Simulation summary

Fe₂Ni₅ (space group C2/m) ((001) in-plane biaxial strain of +3%) was studied in GGA-PBEsol, where its density of states within about 0.2 eV of the Fermi level equals 1.111 states/eV per atom, its spin polarisation near the Fermi level equals -69.15 %, its largest spin moment on one atom equals 2.682 μB, its energy relative to the unstrained cell equals 16.34 meV/atom and its mean in-plane stress, positive in tension equals 7.726 GPa.
Within DFT-LDA, InAlO₃ (space group C2/m) is found to have a calculated smallest direct gap of 2.260 eV.
ScBiAl₂O₆ (space group P3̄m1) was studied in MACE-MPA-0 (machine-learned potential), where its lowest optical phonon at the zone centre (negative if imaginary) equals 83.54 cm⁻¹.
HfSiO₄ (hafnium orthosilicate) (space group P2) was studied in AM05, where its calculated smallest direct gap equals 4.851 eV.
Ta₂TiC₃ (space group P3̄m1) ([0001] axis strained uniaxially by -3%) was studied in GGA-PBEsol, where its lattice constant a equals 3.139 Å, its lattice constant c equals 7.368 Å, its density equals 11.77 g/cm³, its mean distance to the nearest neighbour equals 2.183 Å, its shortest distance from C to its first shell of neighbours equals 2.170 Å and its longest distance from C to its first shell of neighbours equals 2.212 Å.
CaFCl (space group P6₃/mmc) ([11̄00] axis strained uniaxially by +0.75%) was studied in PET-OMAD-S (machine-learned potential), where its energy relative to the unstrained cell equals 0.204 meV/atom and its uniaxial stress, positive in tension equals 0.462 GPa.
Within GGA-PBE, AuFeV₂O₇ (space group C2) is found to have a shortest distance from V to its first shell of neighbours of 1.682 Å and a longest distance from V to its first shell of neighbours of 1.805 Å.
SnSiGe (space group Cm) ((100) in-plane biaxial strain of -0.8%) was studied in SevenNet-l3i5 (machine-learned potential) (remark: without LO-TO splitting), where its top optical phonon equals 355 cm⁻¹.
matlockite-type CaFI was studied in PET-MAD-S 1.6 (machine-learned potential), where its bulk modulus equals 34 GPa.
Cu (copper) (space group Fm3̄m) was studied in GGA-PBE, where its elastic constant C44 equals 78.06 GPa, its Poisson's ratio (Hill average) equals 0.338, its longitudinal speed of sound in a polycrystal equals 4.840 km/s, its transverse speed of sound in a polycrystal equals 2.393 km/s and its elastic Debye temperature equals 349.4 K. As measured, Cu (Fm-3m) has a C44 of 75.4 GPa (at room temperature, by averaging published measurements, on single crystals), a Poisson's ratio of 0.34 (fcc, 293 K), a longitudinal speed of sound of 4.759 km/s (fcc, bulk waves), a transverse speed of sound of 2325 m/s (fcc) and a Debye temperature of 343 K (calorimetric, low temperature).
CdHg₅Te₆ (space group C2) was studied in MACE-MPA-0 (machine-learned potential), where its volume equals 33.5 Å³ per atom.
Within r²SCAN, TiZrC₂ (space group P4/mmm) is found to have a volume of 11.7 Å³ per atom.
Within DFT-LDA, TiMo₃S₄Se₄ (space group Pmm2) (remark: doubtful: the average over energy may be far from the value at the Fermi level itself, and can even change the other way) is found to have a density of states within about 0.4 eV of the Fermi level of 0.350 states/eV per atom.
Within GGA-PBEsol, Ti₄CN₃ (space group P3̄m1) is found to have a volume of 9.6 Å³ per atom.
Na₂Te (sodium telluride) (space group Fm3̄m) ([111] axis strained uniaxially by +2.4%) was studied in PBE+D3(BJ), where its energy relative to the unstrained cell equals 2.081 meV/atom and its uniaxial stress, positive in tension equals 0.775 GPa.
Within GGA-PBE, a 2D form of Sb₂Te₃ (antimony tritelluride) is found to have a mean electron mass of 0.11 electron masses.
Within r²SCAN, HfSiC2 (space group P3m1) (-1.5% biaxial strain in the (11-20) plane) is found to have an energy relative to the unstrained cell of 6.652 meV/atom and a mean in-plane stress, positive in tension of -5.434 GPa.
Ga3Al2Sb5 (space group I-4m2) was studied in GGA-PBE, where its lattice constant a equals 4.408 Å, its lattice constant c equals 31.01 Å, its density equals 4.805 g/cm³ and its mean distance to the nearest neighbour equals 2.694 Å.
Y₆MnCoSn (space group Immm) was studied in GGA-PBE, where its largest spin moment on one atom equals 1.250 μB.
BaSrZr₂O₆ (space group P4/mmm) ((001) plane strained biaxially by +1.5%, remaining dimensions unchanged) was studied in GGA-PBEsol (remark: doubtful), where its hole mass (harmonic mean over directions) equals 1.250 m_e.
Within GGA-PBE, YIn2AlO6 (space group R3) (+1.6% uniaxial strain along [0001]) is found to have a volume of 12.6 Å³ per atom.
Cd₂Zn₂STe₃ (space group Pm) (in the unit cell of Hg₂Zn₂STe₃) was studied in GGA-PBEsol, where its mean distance to the nearest neighbour equals 2.573 Å and its mean distance from the Cd site to its 4 nearest neighbours equals 2.732 Å.
Within GGA-PBEsol, SrGeS₃ (space group R3m) (remark: doubtful: the gap is so narrow that the bands may be inverted) is found to have a mean electron mass of 0.51 electron masses.
AgInBi (space group Imm2) was studied in GGA-PBEsol, where its density equals 9.954 g/cm³, its mean distance to the nearest neighbour equals 3.080 Å, its lattice constant a equals 3.267 Å, its lattice constant b equals 4.167 Å and its mean distance from the Bi site to its 12 nearest neighbours equals 3.286 Å.
A 2D form of HfSiTe (hafnium silicon telluride) (+2% equibiaxial in-plane strain) was studied in optB88-vdW, where its work function equals 5.09 eV.
MgMnSb₂ (space group P4/nmm) was studied in PET-OMat-S (machine-learned potential) (remark: without LO-TO splitting), where its top optical phonon equals 199 cm⁻¹.
Within GGA-PBE, GeTeO₄ (space group Cmmm) (remark: doubtful: it includes the strain energy of another functional's geometry) is found to have an energy of formation of -1.08 eV per atom.
Within DFT-LDA, LiNbO3-type magnesium metastannate (under an applied pressure of 5 GPa) is found to have a volume of 10.6 Å³ per atom.
Within CHGNet 0.3.0 (machine-learned potential), Ba₂FeNbO₆ (BFN) (space group P4/mmm) ([100] axis strained uniaxially by +1%) (remark: not the ground state) is found to have a volume of 14.1 Å³ per atom.
Within PBE+D3(BJ), NbMoS₂Se₂ (space group P3m1) is found to have an elastic constant C33 of 66.10 GPa, an elastic constant C44 of 10.42 GPa and a Poisson's ratio (Hill average) of 0.269.
Within GGA-PBEsol, NiCo₂B (space group Pnma) ((001) in-plane biaxial strain of +2.25%) is found to have a density of states within about 0.4 eV of the Fermi level of 1.025 states/eV per atom, a spin polarisation near the Fermi level of -53.38 %, a largest spin moment on one atom of 1.158 μB, an energy relative to the unstrained cell of 9.482 meV/atom and a mean in-plane stress, positive in tension of 7.385 GPa.
HfAlN (space group P31m) was studied in r²SCAN (remark: doubtful: it includes the strain energy of another functional's geometry), where its energy of formation equals -0.76 eV per atom.